Calculated properties

We ran r²SCAN on Pd3Al (Pm-3m) (lattice parameters set to Ni3Al values) and found that its calculated E_gap is 0.00 eV.
When yttrium orthoaluminate (YAlO3) (R-3c) (lattice parameters set to LaAlO3 values) is calculated with HSE06@PBE, the calculated E_gap is 6.95 eV.
Experiment gives ScNbO4 (monoclinic wolframite-type, P2/c) a band gap of 4.8 eV (powder, UV-vis diffuse reflectance). When scandium niobate (ScNbO4) (P-4m2) is calculated with GGA-PBEsol, the calculated E_gap is 1.85 eV.
In the lab, unstrained Y (α, P63/mmc) shows a band gap of 0 eV (a metal, no gap). When alpha-yttrium (uniaxial [11-20] strain of +1.5%) is calculated with r2SCAN+rVV10, the calculated E_gap is 0.00 eV.
We ran HSE06@PBE on SnSi7C8 (Cm) and found that its calculated E_gap is 2.54 eV.
We ran r2SCAN+rVV10 on SnSi3O8 (C2) and found that its calculated E_gap is 4.14 eV.
We ran HSEsol on a sheet of GeSb2Se4 and found that its calculated E_gap is 0.22 eV.
When AgAuTe (Cmcm) (-4.5% strain along [001], no Poisson relaxation) is calculated with GGA-PBE, the calculated E_gap is 0.00 eV.
When WV3O8 (Cmmm) is calculated with GGA-PBEsol, the calculated E_gap is 0.00 eV.
We ran DFT-LDA on Sn2C3Si3 (Cm) (uniaxial [001] strain of +0.75%) and found that its calculated E_gap is 0.00 eV.
When CaPbTi2O6 (P4mm) (+2.4% strain along [110], no Poisson relaxation) is calculated with DFT-LDA, the calculated E_gap is 1.91 eV.
Experiment gives NiI2 (C2/m) a band gap of 1.58 eV (7 K, photocurrent spectroscopy). We ran r2SCANh on NiI2 (C2/m) (remark: doubtful: the k-points may have missed a band edge, or a crossing of bands) and found that its calculated E_gap is 2.12 eV.